Computed values

According to PBE, the (0 1 0) face of fergusonite yttrium niobate (space group C2/c, monoclinic) (d_slab = 16.4 Å) has an ionization potential of 7.05 eV.
According to SCAN, the (11-20) surface of GaAl4P4As (space group R3m) (5.8 Å film) has an ionization potential of 5.72 eV.
According to HSE06@PBE, the (1 0 0) face of t-zirconia (d_slab = 7.2 Å) has an ionization potential of 7.23 eV.
At the PBE level, the (10-10) face of hexagonal cadmium telluride (d_slab = 12.1 Å) shows an ionization potential of 5.31 eV. As measured, CdTe (F-43m) has an ionisation energy of 5.8 eV.
According to rev-vdW-DF2, a 2D slab of orthorhombic germanium monosulfide (space group Pnma, orthorhombic) (2-layer) has an ionization potential of 5.12 eV. Measurements on GeS (orthorhombic layered, Pnma) find an ionisation energy of 5.74 eV (XPS).
At the HSE06@PBE level, the (100) surface of HfO2 (space group P42/nmc) (12.4 Å film) shows an ionization potential of 6.60 eV.
According to PBEsol, the (1 1 0) face of rock salt zinc oxide (space group Fm-3m, cubic) (d_slab = 9.1 Å) has an ionization potential of 5.20 eV. As measured, ZnO (P63mc) has an ionisation energy of 8 eV (approximate).
According to PBEsol, the (1 1 0) face of LaVN2F2 (space group Imma, orthorhombic) (d_slab = 10.7 Å) has an ionization potential of 5.47 eV.
At the HSE06@PBE level, a (0001) thin film of alumina (about 11 Å thick, with indium in place of the outermost aluminum) shows an ionization potential of 5.86 eV.
According to PBEsol, a 2D slab of PbSnS2 (remark: doubtful) has an ionization potential of 3.96 eV.
According to HSE06, the (1 0 0) face of Pb4SnSe5 (space group I4/mmm, tetragonal) (d_slab = 4.3 Å) has an ionization potential of 4.98 eV.
According to r²SCAN+D4, the (100) surface of LaCuOSe (space group P4/nmm) (6.0 Å film) has an ionization potential of 3.30 eV.
According to PBE, a neutral Se vacancy (site 2 of 3) in a sheet of Mo3SSe3Te2 (27-atom cell) (remark: doubtful) has an ionization potential of 5.20 eV.
At the r²SCAN+rVV10 level, the (11-20) surface of AlBN2 (space group P3m1) (8.6 Å film) shows an ionization potential of 5.34 eV.
At the r2SCAN level, a (110) thin film of thorium silicate (thickness ≈ 13 Å) shows an ionization potential of 7.31 eV.
At the LDA level, the (100) surface of Li3Ga2AlO6 (space group C2/m) (4.3 Å film) shows an ionization potential of 5.20 eV.
At the r²SCAN+D3(BJ) level, a sheet of Sb2S3 (space group Pnma) (2 layers) shows an ionization potential of 5.50 eV.
At the PBE level, the (010) surface of SnSiO4 (space group Cmmm) (9.7 Å film) shows an ionization potential of 6.93 eV.
At the HSE06 level, the (001) surface of TiO2-II (space group Pbcn) (12.2 Å film) shows an ionization potential of 7.87 eV. In experiments on TiO2 (P42/mnm), the ionisation energy is 7.36 eV (single crystal, (001) face, photoelectron spectroscopy).
At the vdW-DF level, the (1 1 0) face of lithium arsenide (space group Fm-3m, cubic) (d_slab = 19.5 Å) shows an ionization potential of 3.83 eV.
At the PBE level, the (0001) face of nickel(III) oxide (space group R-3c, rhombohedral) (d_slab = 6.6 Å) shows an ionization potential of 5.28 eV.
According to HSE06@PBE, the (1 1 0) face of zinc blende ZnTe (d_slab = 15.3 Å) has an ionization potential of 5.66 eV. When it is measured, the ionisation energy is 5.76 eV ((110) face).
At the PBE+D3 level, a 2D slab of MgZnBr4 (space group P2/m, monoclinic) (1 layer thick) shows an ionization potential of 7.12 eV.
According to HSE06, the (11-20) surface of Sr2PH (space group P3m1) (4.4 Å film) has an ionization potential of 3.52 eV.